With PBEsol, we obtain for Fe1 Pt1 in Pmma a formation energy from the elements of -0.2 eV per atom. Experimentally, Fe1 Pt1 (P4/mmm) has a formation enthalpy of -46 kJ/mol (high-temperature direct synthesis calorimetry). With PBEsol, we obtain for Cu1 In1 Sb1 in P3m1 an orientationally averaged ρλ figure of merit of 9.298 10⁻¹⁶ Ω m², a ρλ figure of merit for basal-plane transport of 9.711 10⁻¹⁶ Ω m², a ρ_0λ along c of 8.569 10⁻¹⁶ Ω m², an isotropic Poisson ratio (VRH) of 0.382, a polycrystalline longitudinal elastic wave velocity v_l of 3.185 km s⁻¹ and a transverse sound velocity v_t of the polycrystalline aggregate of 1.391 km s⁻¹. With PET-MAD-S 1.6 (machine-learned potential), we obtain for Ge12 Si3 Sn1 in P3m1 ((0001) plane strained biaxially by +1.5%) a cell volume per atom of 24 Å3/atom. With HSE06, we obtain for CoPtBr6 in R-3 (remark: without LO-TO splitting) a highest optical phonon frequency at Γ of 225 1/cm.